Formula & Space group & Case & Method & Remark & Result & measured \\
\hline
bismuth tantalate & #65 & - & PBE & - & volume 14.5 Å³ per atom & BiTaO4 (Pnna): volume 13.72 Å³/atom (diffraction) \\
GeSi3 & Imm2 & +1% biaxial strain in the (010) plane & LDA & - & energy relative to the unstrained cell 2.706 meV/atom; mean in-plane stress, positive in tension 2.136 GPa & - \\
La3Sc2As5 & C2/m & at 6 GPa & PBE & - & calculated band gap 0.00 eV & - \\
TaW$_{7}$ & #65 & - & MACE-MPA-0 (machine-learned potential) & - & lowest optical phonon at the zone centre (negative if imaginary) 47.18 cm⁻¹ & - \\
LuInO$_{3}$ & #140 & - & MACE-MPA-0 (machine-learned potential) & - & volume 13.3 Å³ per atom & - \\
Co5NiGe3Si3 & Imm2 & - & r2SCAN & doubtful: it includes the strain energy of another functional's geometry & formation energy -0.07 eV per atom & - \\
LaLuY$_{2}$O$_{6}$ & #156 & under biaxial strain of -2.25% in the (0001) plane, other dimensions fixed & PBE & - & mean distance to the nearest neighbour 2.261 Å; shortest distance from Y to its first shell of neighbours 2.181 Å; longest distance from Y to its first shell of neighbours 2.544 Å & - \\
HfZr3C4 & Pm-3m & +2% uniaxial strain along [111] & PBEsol & - & density of states within about 0.2 eV of the Fermi level 0.134 states/eV per atom; energy relative to the unstrained cell 5.874 meV/atom; uniaxial stress, positive in tension 7.926 GPa & - \\